Q: What does PBEsol give for TaNbAsP (space group Pc, monoclinic) (+1.5% biaxial strain in the (010) plane) (remark: without LO-TO splitting)?
A: The highest phonon wavenumber at q = 0 (without LO–TO splitting) is 366 cm-1.

Task: estimate the LDA result for MgNbPt$_{2}$ (space group P4/mmm, tetragonal) (remark: without LO-TO splitting).
Answer: highest phonon wavenumber at q = 0 (without LO–TO splitting) 320 cm-1

Q: What does PET-OMAD-S (machine-learned potential) give for MoV$_{2}$ (space group Fd-3m, cubic) (remark: without LO-TO splitting)?
A: The highest phonon wavenumber at q = 0 (without LO–TO splitting) is 445 cm-1.

Q: What does r2SCAN give for Nb$_{2}$VZn (space group P4/mmm, tetragonal) (remark: without LO-TO splitting)?
A: The highest phonon wavenumber at q = 0 (without LO–TO splitting) is 264 cm-1.

Q: What does r2SCAN give for Zr$_{6}$InGa$_{2}$N$_{3}$ (space group C2/m, monoclinic) (remark: without LO-TO splitting)?
A: The highest phonon wavenumber at q = 0 (without LO–TO splitting) is 515 cm-1.

Q: What does PET-OMAD-S (machine-learned potential) give for Ga$_{2}$PN (space group P4/mmm, tetragonal) (remark: without LO-TO splitting)?
A: The highest phonon wavenumber at q = 0 (without LO–TO splitting) is 403 cm-1.

Task: estimate the PET-OMAD-S (machine-learned potential) result for Y3In3ZrTe8 (space group R-3m) (remark: without LO-TO splitting).
Answer: highest phonon wavenumber at q = 0 (without LO–TO splitting) 195 cm-1

Q: What does PBEsol give for RbK4AuP2 (space group R-3m) (remark: without LO-TO splitting)?
A: The highest phonon wavenumber at q = 0 (without LO–TO splitting) is 308 cm-1.

Q: What does r2SCAN give for Ca$_{3}$AlO (space group Pm-3m, cubic) (-0.5% uniaxial strain along [110]) (remark: doubtful: the k-mesh, or the interpolation on it, may be too coarse; without LO-TO splitting)?
A: The highest phonon wavenumber at q = 0 (without LO–TO splitting) is 292 cm-1.

Q: What does PBEsol+U give for ZnCdO$_{2}$ (space group P4/mmm, tetragonal) (+3.6% uniaxial strain along [001], other dimensions held) (remark: without LO-TO splitting)?
A: The highest phonon wavenumber at q = 0 (without LO–TO splitting) is 436 cm-1.

Task: estimate the SevenNet-0 (machine-learned potential) result for LaNb$_{2}$Ru$_{3}$ (space group P4/mmm, tetragonal) (+1.6% biaxial strain in the (100) plane) (remark: without LO-TO splitting).
Answer: highest phonon wavenumber at q = 0 (without LO–TO splitting) 196 cm-1

Task: estimate the r2SCAN result for MgZnSeS (space group P1, triclinic) (on the lattice of MgCdSeS) (remark: without LO-TO splitting).
Answer: highest phonon wavenumber at q = 0 (without LO–TO splitting) 301 cm-1

Q: What does HSE06 give for PdIrGeSi (space group P4mm, tetragonal) (remark: without LO-TO splitting)?
A: The highest phonon wavenumber at q = 0 (without LO–TO splitting) is 380 cm-1.

Q: What does PET-OMat-S (machine-learned potential) give for Al$_{5}$N$_{4}$As (space group I-4m2, tetragonal) (remark: without LO-TO splitting)?
A: The highest phonon wavenumber at q = 0 (without LO–TO splitting) is 699 cm-1.

Task: estimate the MACE-MPA-0 (machine-learned potential) result for MgScSi$_{2}$ (space group P4/mmm, tetragonal) (remark: without LO-TO splitting).
Answer: highest phonon wavenumber at q = 0 (without LO–TO splitting) 283 cm-1

Task: estimate the r2SCAN result for Sr2Ca2Ru4SiGe3 (space group I4mm) (+2.4% biaxial strain in the (001) plane, other dimensions held) (remark: without LO-TO splitting).
Answer: highest phonon wavenumber at q = 0 (without LO–TO splitting) 344 cm-1

Task: estimate the PET-OMat-S (machine-learned potential) result for Ga3AlAs3Sb (space group R3m) (remark: without LO-TO splitting).
Answer: highest phonon wavenumber at q = 0 (without LO–TO splitting) 325 cm-1

Task: estimate the PBEsol result for Sc$_{2}$InAlN$_{4}$ (space group Pm, monoclinic) (-1% uniaxial strain along [010]) (remark: without LO-TO splitting).
Answer: highest phonon wavenumber at q = 0 (without LO–TO splitting) 669 cm-1

Q: What does optB88-vdW give for Ba2HFI2 (space group P-4m2) (remark: without LO-TO splitting)?
A: The highest phonon wavenumber at q = 0 (without LO–TO splitting) is 783 cm-1.

Q: What does MACE-MPA-0 (machine-learned potential) give for MgZnHg$_{2}$SeTe$_{3}$ (space group Pmm2, orthorhombic) (remark: without LO-TO splitting)?
A: The highest phonon wavenumber at q = 0 (without LO–TO splitting) is 234 cm-1.

Q: What does PET-OMAD-S (machine-learned potential) give for YInAl$_{2}$N$_{4}$ (space group I-4, tetragonal) (remark: without LO-TO splitting)?
A: The highest phonon wavenumber at q = 0 (without LO–TO splitting) is 672 cm-1.

Q: What does PBEsol give for BaCuSeF (space group P4/nmm, tetragonal) (remark: without LO-TO splitting)?
A: The highest phonon wavenumber at q = 0 (without LO–TO splitting) is 275 cm-1.

Task: estimate the PET-OMAD-S (machine-learned potential) result for Hf5TiS6 (space group P-62m) (+2% biaxial strain in the (0001) plane, other dimensions held) (remark: without LO-TO splitting).
Answer: highest phonon wavenumber at q = 0 (without LO–TO splitting) 349 cm-1

Q: What does Stillinger-Weber (force field) give for CdHgSTe (space group Pmm2) (remark: without LO-TO splitting)?
A: The highest phonon wavenumber at q = 0 (without LO–TO splitting) is 367 cm-1.

Task: estimate the r2SCAN result for SiGeO$_{4}$ (space group P1, triclinic) (+1% biaxial strain in the (100) plane, other dimensions held) (remark: without LO-TO splitting).
Answer: highest phonon wavenumber at q = 0 (without LO–TO splitting) 1117 cm-1

Task: estimate the rigid-ion Morse (force field) result for SnGe$_{2}$O$_{6}$ (space group Ima2, orthorhombic) (on the lattice of SnSi2O6) (remark: without LO-TO splitting).
Answer: highest phonon wavenumber at q = 0 (without LO–TO splitting) 1082 cm-1

Q: What does PET-OMAD-S (machine-learned potential) give for Al$_{3}$PAsSb (space group Cm, monoclinic) (remark: without LO-TO splitting)?
A: The highest phonon wavenumber at q = 0 (without LO–TO splitting) is 410 cm-1.

Q: What does PBEsol give for KO (space group P6$_{3}$/mmc, hexagonal) (remark: without LO-TO splitting)?
A: The highest phonon wavenumber at q = 0 (without LO–TO splitting) is 803 cm-1.
Measurements on KO (Cmce) find a highest zone-centre phonon of 762 cm⁻¹ (powder, Raman).

Task: estimate the r²SCAN+D4 result for NaSrAlH$_{6}$ (space group F-43m, cubic) (+4.5% shear strain between [001] and [110]) (remark: without LO-TO splitting).
Answer: highest phonon wavenumber at q = 0 (without LO–TO splitting) 1591 cm-1

Task: estimate the PBEsol result for Zn$_{5}$S$_{2}$Se$_{3}$ (space group Imm2, orthorhombic) (+2.4% uniaxial strain along [010], other dimensions held) (remark: without LO-TO splitting).
Answer: highest phonon wavenumber at q = 0 (without LO–TO splitting) 311 cm-1

Q: What does PET-OMAD-S (machine-learned potential) give for Cu$_{2}$InAlS$_{4}$ (space group I-42m, tetragonal) (-1.5% uniaxial strain along [001]) (remark: without LO-TO splitting)?
A: The highest phonon wavenumber at q = 0 (without LO–TO splitting) is 443 cm-1.

Task: estimate the HSE06 result for MoIr$_{3}$ (space group P6$_{3}$/mmc, hexagonal) (remark: without LO-TO splitting).
Answer: highest phonon wavenumber at q = 0 (without LO–TO splitting) 216 cm-1